Calculated properties

At the DFT (LDA) level, the (10-10) facet of C<sub>2</sub>NZr<sub>3</sub> (#182) (9.7 Å film) shows an E<sub>vac</sub> − E<sub>F</sub> of 3.49 eV.
According to DFT (PBEsol), O-site N (site 2 of 3) in β-magnesium sulfate (3.12% N) has a lattice parameter a of 8.626 Å, a b-axis lattice constant of 6.690 Å, a c-axis lattice parameter of 4.767 Å, an average distance from the impurity site to its closest neighbour of 1.562 Å and a lattice volume change on a per-atom basis of 0.794 %.
According to DFT (r2SCAN), the (11-20) facet of CSiV<sub>2</sub> (#166) (4.3 Å film) has an E<sub>vac</sub> − E<sub>F</sub> of 3.93 eV.
According to DFT (PBE), Se-site Cl in a sheet of ordered InSe<sub>0.5</sub>S<sub>0.5</sub> (1 in 9) has a substitutional energy of 0.43 eV.
In the lab, TiO2 (Pbcn) shows a band gap of 3.18 eV (powder, nanostructure, valence-loss EELS and UV-VIS diffuse reflectance). At the DFT (PBE) level, the (100) facet of titanium dioxide-II (#60) (4.5 Å film) shows a calculated VBM–CBM gap of 3.10 eV.
According to DFT (PBE), the (100) surface of TiCoNiSi6 (I4mm) (7.2 Å film) has a calculated VBM–CBM gap of 0.00 eV.
At the DFT (PBEsol) level, a neutral N interstitial in Ni (Fm-3m) (27-atom cell) shows a greatest distance moved by any host atom of 0.075 Å.
At the WC level, the (110) surface of TiAg (P4/nmm) (4.0 Å film) shows a density of states within about 0.2 eV of the Fermi energy of 1.212 states/eV per atom.
According to DFT (PBEsol), the (010) facet of As<sub>2</sub>CrFe (#26) (18.1 Å film) has a net spin moment of 0.63 μB/atom.
At the DFT (PBE) level, the (11-20) facet of Al<sub>2</sub>CHf<sub>4</sub>N (#164) (6.4 Å film) shows a density of states within about 0.2 eV of the Fermi energy of 0.564 states/eV per atom.
At the DFT (LDA) level, a thin film exposing the (001) face of TiSi<sub>2</sub> (titanium disilicide) (about 11 Å thick) shows an E<sub>vac</sub> − E<sub>F</sub> of 3.94 eV.
In the lab, MgSb2O6 (P42/mnm) shows a formation enthalpy of -1743 kJ/mol (bystromite (tetragonal), powder, 298.15 K, high-temperature oxide melt solution calorimetry). According to r²SCAN+D3(BJ), MgSb2O6 (P42/mnm) has a formation enthalpy of -2.00 eV/atom.
According to DFT (r2SCAN), Mo<sub>4</sub>W<sub>3</sub> (#12) has a calculated VBM–CBM gap of 0.00 eV.
According to DFT (PBE), the (001) facet of CHf<sub>5</sub>N<sub>4</sub> (#87) (6.8 Å film) has an E<sub>vac</sub> − E<sub>F</sub> of 2.43 eV.
At the DFT (PBEsol) level, the (110) surface of Ru3Ni (Pmmm) (4.3 Å film) shows a ⟨d<sub>NN</sub>⟩ of 2.497 Å, a film thickness (nucleus to nucleus) of 2.087 Å and a minimum interatomic distance of 2.474 Å.
At the DFT (PBEsol) level, Ti-site Fe in CN<sub>2</sub>Ti<sub>2</sub>Zr (#139) (1 in 10) shows a substitutional energy of 3.91 eV.
According to RPBE, the (110) surface of Cr (Im-3m) (22.1 Å film) (remark: doubtful) has a density of states within about 0.2 eV of the Fermi energy of 0.809 states/eV per atom.
At the DFT (r2SCAN) level, the (10-10) surface of CsCaBr3 (P63/mmc) (13.4 Å film) shows an electron affinity χ of 1.46 eV.
In the lab, ZrO2 (tetragonal, P42/nmc) shows a mean surface energy of 0.9 J/m² (nanostructure, surface enthalpy, nanocrystalline samples, area from XRD crystallite size, oxide melt solution calorimetry). According to DFT (PBEsol), the (100) facet of ZrO<sub>2</sub> (zirconia) (#137) (10.8 Å film) has a surface energy γ of 1.19 J/m^2.
At the DFT (PBEsol) level, neutral interstitial N in InN<sub>6</sub>Sc<sub>2</sub>Y<sub>3</sub> (#25) (24-atom cell) shows a greatest distance moved by any host atom of 0.620 Å.
At the DFT (PBE) level, Hf<sub>5</sub>N<sub>2</sub>Sc<sub>2</sub>Zr (#38) shows a formation enthalpy of -0.79 eV/atom.
At the DFT (PBE) level, the (010) facet of Fe<sub>2</sub>NiPt (#12) (8.0 Å film) shows an E<sub>vac</sub> − E<sub>F</sub> of 4.45 eV.
At the DFT (r2SCAN) level, a (111) film of Au (about 7 Å thick, with Ni for the outermost Au) shows a net spin moment of 0.56 μB/atom.
According to MACE-MPA-0+D3(BJ) (machine-learned potential), the (010) facet of ordered Sn<sub>0.5</sub>Si<sub>0.5</sub>O<sub>2</sub> (#7) (5.3 Å film) has a surface energy γ of 0.68 J/m^2.
According to PBE+D3, Zn-site Sb in zinc silicate-II (1 in 8) (remark: doubtful: the moment doesn't fit the electron count, so bands are partly filled on this k-mesh) has a M<sub>tot</sub> per cell of 0.887 μ_B and a largest local spin magnetic moment μ<sub>spin</sub> of 0.437 μ_B.
At the SevenNet-0 (machine-learned potential) level, a neutral vacant Sn site (site 1 of 3) in Ag<sub>12</sub>SbSn<sub>3</sub> (#25) (32-atom cell, from the pure elements) shows an E<sub>form</sub> of 1.04 eV.
At the HSE06@PBE level, the (11-20) facet of trigonal lithium niobate (5.1 Å film) shows an IP of 7.52 eV.
At the DFT (PBE) level, the (11-20) facet of BrCdNZn (#160) (6.9 Å film) shows an IP of 5.29 eV.
According to DFT (PBEsol), GeHf<sub>2</sub>N<sub>8</sub>Si<sub>2</sub>Sn (#6) has a ρ<sub>calc</sub> of 6.176 g/cm3, a ⟨d<sub>NN</sub>⟩ of 1.846 Å, a lattice parameter a of 8.208 Å, a b-axis lattice constant of 3.178 Å, a c-axis lattice parameter of 8.251 Å and a conventional unit-cell parameter β of 116.5 deg.
According to BLYP, the (001) facet of S-phase Al<sub>2</sub>CuMg (7.0 Å film) has an E<sub>vac</sub> − E<sub>F</sub> of 3.37 eV.
According to PBE+D3, a nanosheet of I<sub>6</sub>PbSn (#146) (1 layer) has a formation enthalpy of -0.69 eV/atom.
According to hybrid DFT (HSE06), Ga-site Sn (next to 4 P) in GaInPSb (#156) (12.5% Sn) (remark: doubtful) has a M<sub>tot</sub> per cell of 0.005 μ_B and a largest local spin magnetic moment μ<sub>spin</sub> of 0.017 μ_B.